Simulation summary

CaLaCuTe3 (Cmcm) by r2SCAN meta-GGA → lattice constant a 4.355 Å, lattice constant b 14.23 Å, lattice constant c 11.96 Å
Cd2Zn3SSe4 (R3m), In substituting for Cd (next to 3 S and 1 Se), 1 in 8 by r2SCAN meta-GGA → lattice constant a 4.102 Å, lattice constant c 50.75 Å, mean distance from the doped site to its 4 nearest neighbours 2.610 Å, change in volume per atom 0.974 %
Fe3Co2Pd (P4/mmm) by DFT (PBEsol) → lattice constant a 2.721 Å, lattice constant c 19.00 Å
NbNi9Cu2 (P4/mmm), vanadium substituting for niobium, substituted fraction x = 1/4 by r2SCAN meta-GGA → lattice constant a 3.551 Å, lattice constant c 10.53 Å, mean distance from the doped site to its 12 nearest neighbours 2.487 Å, change in volume per atom -0.908 %
Ti5Si3 (P63/mcm), Hf substituting for Ti (8-fold site), 1 in 30 by r2SCAN meta-GGA → lattice constant a 7.461 Å, lattice constant c 5.135 Å, mean distance from the doped site to its 8 nearest neighbours 2.669 Å, change in volume per atom 0.908 %
Al2CS (I-42d), chlorine substituting for sulfur, substituted fraction x = 1/10 by r2SCAN meta-GGA → lattice constant a 5.026 Å, lattice constant c 9.671 Å, mean distance from the doped site to its 4 nearest neighbours 2.552 Å, change in volume per atom 0.347 %
Mn2Rh9Ni (P4/mmm), cobalt substituting for nickel, substituted fraction x = 1/4 by r2SCAN meta-GGA (remark: doubtful) → lattice constant a 3.779 Å, lattice constant c 11.37 Å, mean distance from the doped site to its 12 nearest neighbours 2.659 Å, change in volume per atom 0.110 %
EuCuOSe (P4/nmm) by DFT (PBEsol) → lattice constant a 3.925 Å, lattice constant c 8.720 Å, density 7.677 g/cm³, mean distance to the nearest neighbour 2.364 Å, shortest distance between two atoms 2.269 Å; vs experiment: a = 3.936, c = 8.716 Å